Calculated properties

Q: What does r²SCAN+U fit to orders, mean field give for Cl3CrCs (No. 9) (transition: Néel)?
A: The mean-field Néel temperature by the fit to orders is 208 K.

Q: What does r²SCAN+U+rVV10 fit to orders, mean field give for Cl6FeNiRb2 (No. 123)?
A: The mean-field Néel temperature by the fit to orders is 393 K.

Q: What does r²SCAN+rVV10 fit to orders, mean field give for H3MnNS (No. 11) (transition: Néel)?
A: The mean-field Néel temperature by the fit to orders is 849 K.

Q: What does r²SCAN+U fit to orders give for FeO6SbSr2 (No. 14) (transition: Néel)?
A: The mean-field Néel temperature by the fit to orders is 780 K, the Curie-Weiss temperature by the fit to orders is -880 K, the magnon bandwidth by the fit to orders is 82 meV and the magnon speed by the fit to orders is 32.7 km/s.

Q: What does r²SCAN+U fit to orders, mean field give for MnO (P321) (transition: Néel)?
A: The mean-field Néel temperature by the fit to orders is 920 K.

Task: estimate the r²SCAN+U fit to orders, mean field result for MnSiF6 (P63/m) (transition: Néel).
Answer: mean-field Néel temperature by the fit to orders 2 K

Task: estimate the r²SCAN+U fit to orders, mean field result for thortveitite-type Mn2O7P2 (No. 12) (transition: Néel).
Answer: mean-field Néel temperature by the fit to orders 17 K

Task: estimate the r²SCAN fit to orders, mean field result for FeNiO5V (No. 15) (transition: Néel).
Answer: mean-field Néel temperature by the fit to orders 648 K

Q: What does r²SCAN+U fit to orders give for NiO (No. 194) (transition: Néel)?
A: The mean-field Néel temperature by the fit to orders is 362 K, the Curie-Weiss temperature by the fit to orders is -319 K, the magnon bandwidth by the fit to orders is 101 meV and the magnon speed by the fit to orders is 30.5 km/s.
Experiment gives NiO (Fm-3m) a Curie-Weiss temperature of -1310 K and a highest magnon energy of 117 meV (roughly, at 78 K, by inelastic neutron scattering, on a crystal with four domains).

Task: estimate the r²SCAN fit to orders result for B2Li2Mn3O7 (No. 9) (transition: Néel).
Answer: mean-field Néel temperature by the fit to orders 764 K, Curie-Weiss temperature by the fit to orders -787 K, magnon bandwidth by the fit to orders 91 meV and magnon speed by the fit to orders 17.4 km/s

Task: estimate the r²SCAN+U fit to orders, mean field result for NeFe2F6 (Fm-3m).
Answer: mean-field Néel temperature by the fit to orders 644 K

Q: What does r²SCAN+rVV10 fit to orders, mean field give for As2CuMn2Rb (No. 139) (transition: Néel)?
A: The mean-field Néel temperature by the fit to orders is 1286 K.

Q: What does r²SCAN+U fit to orders give for rock-salt CoO (No. 225) (transition: Néel)?
A: The mean-field Néel temperature by the fit to orders is 351 K, the Curie-Weiss temperature by the fit to orders is -198 K, the magnon bandwidth by the fit to orders is 68 meV and the magnon speed by the fit to orders is 19.7 km/s.
In experiments on it, the Curie-Weiss temperature is -330 K (MgO type).

Task: estimate the r²SCAN+U fit to orders, mean field result for Cs2FeO(PO4) (Cc) (transition: Néel).
Answer: mean-field Néel temperature by the fit to orders 857 K

Task: estimate the r²SCAN fit to orders result for Cr2La2O3Se2 (No. 139) (transition: Néel).
Answer: mean-field Néel temperature by the fit to orders 777 K, Curie-Weiss temperature by the fit to orders -826 K, magnon bandwidth by the fit to orders 123 meV and magnon speed by the fit to orders 30.3 km/s

Q: What does r²SCAN+U+rVV10 fit to orders, mean field give for Cl3KNi (No. 221)?
A: The mean-field Néel temperature by the fit to orders is 543 K.

Q: What does r²SCAN fit to orders, mean field give for Sr2MgIrO6 (I4/m) (transition: Néel)?
A: The mean-field Néel temperature by the fit to orders is 184 K.

Task: estimate the r²SCAN fit to orders result for As2CuMn2Na (No. 109) (transition: Néel).
Answer: mean-field Néel temperature by the fit to orders 1279 K and Curie-Weiss temperature by the fit to orders -2001 K

Q: What does r²SCAN+rVV10 fit to orders, mean field give for AsMn2TeTl (No. 107) (transition: Néel)?
A: The mean-field Néel temperature by the fit to orders is 1225 K.

Task: estimate the r²SCAN fit to orders, mean field result for HO2SrV (No. 123).
Answer: mean-field Néel temperature by the fit to orders 646 K

Q: What does r²SCAN+U fit to orders give for FeO3Tc (No. 62) (transition: Néel)?
A: The mean-field Néel temperature by the fit to orders is 619 K and the Curie-Weiss temperature by the fit to orders is -599 K.

Q: What does r²SCAN+U fit to orders, mean field give for CoCs2O3 (No. 12) (transition: Néel)?
A: The mean-field Néel temperature by the fit to orders is 1139 K.

Task: estimate the r²SCAN+rVV10 fit to orders, mean field result for As2BaBeMn (No. 129) (transition: Néel).
Answer: mean-field Néel temperature by the fit to orders 1510 K

Q: What does r²SCAN fit to orders, mean field give for Pb3MnS4 (P4/nmm) (transition: Néel)?
A: The mean-field Néel temperature by the fit to orders is 1239 K.

Task: estimate the r²SCAN+U+rVV10 fit to orders, mean field result for F2V (No. 136).
Answer: mean-field Néel temperature by the fit to orders 30 K

Q: What does r²SCAN+U+rVV10 fit to orders, mean field give for tetragonal BiCoO3 (No. 99)?
A: The mean-field Néel temperature by the fit to orders is 596 K.

Q: What does r²SCAN+U+rVV10 fit to orders, mean field give for Cl5MnRb2 (No. 123) (transition: Néel)?
A: The mean-field Néel temperature by the fit to orders is 213 K.

Q: What does r²SCAN+U fit to orders, mean field give for FeNaO2 (No. 5) (transition: Néel)?
A: The mean-field Néel temperature by the fit to orders is 1204 K.

Task: estimate the r²SCAN+U fit to orders, mean field result for CrF2 (No. 140) (transition: Néel).
Answer: mean-field Néel temperature by the fit to orders 766 K

Q: What does r²SCAN+rVV10 fit to orders, mean field give for Rb2Mn3SnAs4 (Cm) (transition: Néel)?
A: The mean-field Néel temperature by the fit to orders is 1222 K.

Task: estimate the r²SCAN fit to orders, mean field result for CaHO2V (No. 140) (transition: Néel).
Answer: mean-field Néel temperature by the fit to orders 733 K

Task: estimate the r²SCAN+U+rVV10 fit to orders, mean field result for Cl5Cr2Cs2F (No. 9) (transition: Néel).
Answer: mean-field Néel temperature by the fit to orders 170 K